compound; symmetry; system; theory; remark; result; observed
HfS2; -; sheet, +1.5% biaxial strain in its plane; PET-OMat-S (machine-learned potential); -; "strain energy per atom 5.077 meV per atom; average in-plane stress (tensile positive) 1.350 N/m"; -
Ca2SbH; P-6m2; at 6 GPa; PBEsol; -; me* 1.12 m0; -
TaNbN2; Pm; -; PBEsol; -; V/N 11.2 A^3/atom; -
Nb6CoCu; Pm-3; -0.8% uniaxial strain along [001]; PBEsol; -; "density of states within about 0.2 eV of the Fermi energy 0.951 states/eV per atom; strain energy per atom 1.169 meV per atom; longitudinal stress in uniaxial tension (+) or compression (−) -2.728 GPa"; -
HfGeO4; Cmmm; on the lattice of HfSnO4; PBE; without LO-TO splitting; highest optical phonon frequency at Γ 649 cm^-1; -
Ga2AlAsSb2; P3m1; -; PET-OMat-S (machine-learned potential); -; V/N 28.0 A^3/atom; -
SrCaSTe; R3m; -2% uniaxial strain along [0001]; PBE; -; V/N 29.9 A^3/atom; -
YAl2Si2; P-3m1; +2.4% uniaxial strain along [1-100], other dimensions held; r2SCAN; -; "density of states within about 0.2 eV of the Fermi energy 0.300 states/eV per atom; strain energy per atom 4.920 meV per atom; longitudinal stress in uniaxial tension (+) or compression (−) 3.271 GPa"; -
Hg6TeS2Se3; Cm; -; r2SCAN; -; density of states within about 0.4 eV of the Fermi energy 0.051 states/eV per atom; -
chalcopyrite AgGaS2; -; -; LDA; -; V/N 20.5 A^3/atom; volume 21.15 Å³/atom (diffraction)
InGaN2; P63mc; at 8 GPa; PBEsol; -; "a-axis lattice constant 3.239 Å; c-axis lattice parameter 10.53 Å; crystallographic density Dx 7.380 g/cm^3; mean nearest-neighbor separation 1.953 Å; smallest first-neighbour distance of gallium 1.857 Å; distance from gallium to the furthest atom in its first coordination sphere 2.019 Å"; -
Ga2CS; R3m; -; PET-OMat-S (machine-learned potential); without LO-TO splitting; highest optical phonon frequency at Γ 599 cm^-1; -
rock-salt ScN; -; +2.25% shear strain between [001] and [110]; HSE06; -; theoretical E_gap 0.85 eV; unstrained ScN (Fm-3m): band gap 0.9 eV
Ca3Mn3SiGe2; P6_3/mmc; -; PBE; -; "a-axis lattice constant 4.379 Å; c-axis lattice parameter 23.42 Å"; -
InN; F-43m; -3% biaxial strain in the (001) plane, other dimensions held; PBEsol; -; "strain energy per atom 28.65 meV per atom; mean biaxial stress (tension positive) -10.08 GPa"; -
CuAu-ordered Ga2PAs; P-4m2; -; PBE; doubtful; static k value 15.2; -